Computed values

We ran r²SCAN on In2Al2As3Sb (space group Amm2) and found that its V/N is 27 Å^3/atom.
We ran MACE-MPA-0 (machine-learned potential) on LaYNb2O8 (space group P2) and found that its V/N is 13 Å^3/atom.
We ran PBEsol+D3(BJ) on Ga4SbAs2P (space group P-42m) and found that its V/N is 23 Å^3/atom.
When ordered Al0.8Ga0.2P (space group Cm) is calculated with GFN1-xTB (tight binding), the V/N is 22 Å^3/atom.
We ran PBE on MoSi2-type Ti2Zn and found that its V/N is 16 Å^3/atom.
We ran PBEsol on Ni2InSb (space group Pmn2_1) and found that its V/N is 16 Å^3/atom.
When GaAl3PSb3 (space group Cm) is calculated with PBEsol, the V/N is 27 Å^3/atom.
Experiment gives ZrN (Fm-3m) a volume of 11.99 Å³/atom (diffraction). We ran PBEsol on rock-salt ZrN (space group Fm-3m) and found that its V/N is 12 Å^3/atom.
We ran LDA on CuNiCo4S8 (space group F-43m) and found that its V/N is 14 Å^3/atom.
As measured, Y2O3 (Ia-3) has a volume of 14.87 Å³/atom (diffraction). We ran PBE on A-type Y2O3 (space group P-3m1) and found that its V/N is 14 Å^3/atom.
In the lab, Cs2WCl6 (Fm-3m) shows a volume of 29.87 Å³/atom (293 K, diffraction). We ran PBEsol on vacancy-ordered double perovskite Cs2WCl6 and found that its V/N is 29 Å^3/atom.
When Mg2Ge2C2SeS (space group Fmm2) is calculated with PET-MAD-S 1.6 (machine-learned potential), the V/N is 17 Å^3/atom.
We ran EAM (force field) on PtAg (space group P4/mmm) and found that its V/N is 16 Å^3/atom.
When GeSi3O8 (space group Cmmm) is calculated with PBEsol+D3(BJ), the V/N is 8 Å^3/atom.
When ReSTe (F-43m) is measured, the volume is 21.19 Å³/atom (diffraction). We ran PBEsol on ReSTe (space group F-43m) and found that its V/N is 21 Å^3/atom.
We ran MACE-MPA-0 (machine-learned potential) on Al6GaBAs8 (space group P3m1) and found that its V/N is 22 Å^3/atom.
We ran LDA on AsTe (space group P6_3/mmc) and found that its V/N is 25 Å^3/atom.
Measurements on Li3Ga2 (R-3m) find a volume of 15.30 Å³/atom (diffraction). When Li3Ga2 (space group R-3m) is calculated with revPBE, the V/N is 16 Å^3/atom.
We ran MACE-MPA-0 (machine-learned potential) on ScGaAl2O6 (space group R3) and found that its V/N is 10 Å^3/atom.
We ran SevenNet-l3i5 (machine-learned potential) on ordered Sn0.25Ge0.75O2 (space group P2) and found that its V/N is 10 Å^3/atom.
We ran EAM (force field) on Ta3Mo5 (space group Im-3m) and found that its V/N is 16 Å^3/atom.
As measured, ZrGeO4 (I41/a) has a volume of 10.41 Å³/atom (diffraction). We ran r²SCAN on scheelite-type ZrGeO4 and found that its V/N is 11 Å^3/atom.
Experiment gives AgGaTe2 (I-42d) a volume of 29.51 Å³/atom (diffraction). We ran PET-OMat-S (machine-learned potential) on chalcopyrite AgGaTe2 and found that its V/N is 32 Å^3/atom.
We ran r²SCAN on Hg3SI (space group Pm-3m) and found that its V/N is 30 Å^3/atom.
We ran PBEsol on monoclinic GaAlO3 (space group C2/m) and found that its V/N is 10 Å^3/atom.
When InGaAl4As6 (space group C222) is calculated with PET-OMat-S (machine-learned potential), the V/N is 24 Å^3/atom.
When ordered Al0.75In0.25 (space group Pm-3m) is calculated with PBEsol, the V/N is 19 Å^3/atom.
When KYAl8 (space group C2/m) is calculated with LDA, the V/N is 20 Å^3/atom.
We ran BLYP on CaPbHf2O6 (space group Pmm2) and found that its V/N is 15 Å^3/atom.
We ran PET-OMAD-S (machine-learned potential) on TaWMo10 (space group I4/mmm) and found that its V/N is 16 Å^3/atom.
When AlIn2GaTeSe3 (space group Cm) is calculated with PET-OMAD-S+D3(BJ) (machine-learned potential), the V/N is 26 Å^3/atom.
When ordered Cd0.75Zn0.25Se (space group P3m1) is calculated with PBEsol, the V/N is 27 Å^3/atom.